First-principles data

When Bi₃FeMo₂O₁₂ (bismuth iron molybdate) (No. 15) is calculated with r2SCAN+U, the V/N is 14 Å3/atom.
We ran DFT (r2SCAN) on Sc₂TeS (No. 194) and found that its V/N is 21 Å3/atom.
We ran hybrid DFT (HSE06) on Sn₂FeGeS₄ (No. 1) and found that its computed E_g is 2.1 eV.
When rocksalt lead monotelluride is calculated with hybrid DFT (HSE06), the magnetization M is 0.0 μB/atom.
When RuFe₃O₆ (No. 146) is calculated with r2SCAN+U, the elastic shear modulus is 70 GPa and the E-modulus is 189 GPa.
When tetragonal lanthanum carbide (110) is calculated with r2SCAN+rVV10, the work function is 2.3 eV.
We ran DFT (r2SCAN) on WErB₄ (010) (No. 55) and found that its surface energy per unit area is 2.8 J/m².
When VHfTe (No. 129) is calculated with DFT (r2SCAN), the formation energy is -0.4 eV/atom.
We ran DFT (r2SCAN) on Al₂Li₁₅N₂ (No. 156) (non-spin-polarized) and found that its mass density is 0.86 g cm⁻³, its cohesive energy per atom is 2.44 eV/atom and its total density of states (TDOS) at E_F is 0.367 per eV per atom.
We ran DFT (r2SCAN) on Be3P2 (Ibam) and found that its mass density is 2.17 g cm⁻³ and its cohesive energy per atom is 3.95 eV/atom. When Be3P2 (α, Ia-3) is measured, the density is 2.25 g/cm³.
When perovskite lanthanum hafnium oxynitride is calculated with DD-r2SCANH with spin-orbit coupling, the computed E_g is 3.5 eV. As measured, it has a band gap of 3.35 eV.
We ran DFT (r2SCAN) on Zn₇Pd₆ (No. 71) and found that its computed E_g is 0.0 eV.
When CsBa2Pd2Si15 (I-4) is calculated with DFT (r2SCAN), the incompressibility is 78 GPa.
When PtPbSe₃ (No. 63) is calculated with r2SCAN+rVV10, the mass density is 9.21 g cm⁻³, the energy above the lowest-energy combination of other phases is 129 meV atom⁻¹, the cohesive energy per atom is 3.87 eV/atom and the total density of states (TDOS) at E_F is 0.31 per eV per atom.
When KBa2Nb4O12 (I4/mmm) (start: PBEsol) is calculated with G0W0 from PBEsol, the quasiparticle renormalization factor Z at E_F from G₀W₀ on top of PBEsol is 0.64, the Fermi-level band narrowing in one-shot GW starting from PBEsol is 1 % and the G0W0 occupied bandwidth (PBEsol starting point) is 0.50 eV.
We ran r2SCAN, from the optical spectrum on SrLa2Bi2O2 (I4/mmm) and found that its free-carrier plasma energy is 4.70 eV.
We ran DFT (r2SCAN) on the (211) surface of KBa2PbTi2Nb2O12 (P-4m2) (remark: perhaps lowered by a distortion) and found that its surface energy per unit area is 1.1 J/m².
When Tb4YN3 (R-3m) is calculated with DFT (r2SCAN), the V/N is 20 Å3/atom.
When AgGeSbS₃ (No. 14) is calculated with DFT (r2SCAN), the incompressibility is 22 GPa.
We ran r2SCAN, of the electrons alone, at long wavelengths on InSb₃S₆ (No. 12) and found that its birefringence δ is 0.827 and its refr. index is 3.541.
When TiMgCu₂O₄ (No. 10) is calculated with r2SCAN+U, the V/N is 11 Å3/atom.
When Zn₃SiAs₂Se₂ (No. 115) (temperature: 300, grain: 20) is calculated with DFT (r2SCAN), the κ_ph ∥ c (300 K, BTE, r2SCAN) is 12.35 W/m·K.
When Nb₅Ba₃O₁₄N (No. 1) is calculated with r2SCANh, the formation energy is -3.0 eV/atom.
When MgHg6 (R-3) is calculated with DFT (r2SCAN), the formation energy is 0.0 eV/atom.
When SiSe₂O₆ (No. 14) is calculated with the Bethe-Salpeter equation (on r2SCAN's bands), the S_1 exciton binding energy (BSE) is 1.076 eV, the energy separation from S_1 to the first bright excitonic state is 0.000 meV, the splitting between the lowest singlet and the first non-dark singlet is 0.000 meV, the total oscillator strength density of the lowest-lying bright exciton is 1.41 per nm³, the oscillator strength f of the lowest-energy bright exciton, maximized over light polarization is 4.2 per nm³ and the ΔE_ST is 757.4 meV.
When Ir₂Al₂Sr₄SbAsO₆ (No. 7) is calculated with DFT (r2SCAN), the mass density is 6.85 g cm⁻³, the energy above the lowest-energy combination of other phases is 54 meV atom⁻¹, the cohesive energy per atom is 5.55 eV/atom and the total density of states (TDOS) at E_F is 0.18 per eV per atom.
When monoclinic yttrium oxytungstate is calculated with DFT (r2SCAN), the mass density is 6.79 g cm⁻³, the energy above the lowest-energy combination of other phases is -52 meV atom⁻¹ and the cohesive energy per atom is 7.02 eV/atom. Measurements on Y2WO6 (P21/m) find a density of 6630 kg/m³.
We ran DFT (r2SCAN) on Mg₂AsI₆Br (10-12) (No. 147) and found that its surface energy per unit area is 0.1 J/m².
When MgHgTe2 (I-42d) (temperature: 300, mass of: Hg, mass: 107.9) is calculated with Boltzmann equation in r2SCAN+rVV10, with Hg's mass set to 107.9, the Tr(κ_ph)/3 at T = 300 K from the phonon Boltzmann equation at the r2SCAN level, with one atomic species assigned a different mass is 0.99 W/m·K, the maximum directional κ_L at 300 K from the r2SCAN phonon Boltzmann transport equation with one element's mass modified is 1.00 W/m·K, the minimum over directions of the lattice thermal conductivity κ_l at 300 K from r2SCAN Boltzmann transport with mass substitution on one element is 0.97 W/m·K, the ratio of maximum to minimum directional lattice thermal conductivity at 300 K from the Boltzmann transport equation with r2SCAN and an altered atomic mass for one element is 1.03, the isotopically pure average lattice thermal conductivity at 300 K (r2SCAN, BTE, one element's mass changed) is 1.00 W/m·K and the average frequency-normalised phonon broadening at 300 K from Boltzmann transport in r2SCAN with a modified mass for one element is 3.90 %.
When Sn₂K₂O₃ (No. 59) is calculated with hybrid DFT (HSE06), the computed smallest direct band-gap energy E_g,dir is 1.76 eV.
When TiZrCl₂ (No. 160) is calculated with vdW-DF-cx, the formation energy is -1.4 eV/atom.
When Mg2Sn3O8 (P63mc) is calculated with Boltzmann equation in the hybrid HSE06, the HSE06 BTE fraction of phonon thermal conductivity arising from intermode tunneling at 300 K is 3.51 %, the HSE06 Boltzmann-transport lattice thermal conductivity anisotropy (highest/lowest direction) at 300 K is 2.05, the κ_L along the lowest-κ direction at 300 K (HSE06, BTE) is 6.67 W/m·K, the mean frequency-normalised phonon linewidth at 300 K from HSE06 Boltzmann transport is 1.34 % and the κ_l,avg (HSE06, T = 300 K) is 11.4 W/m·K.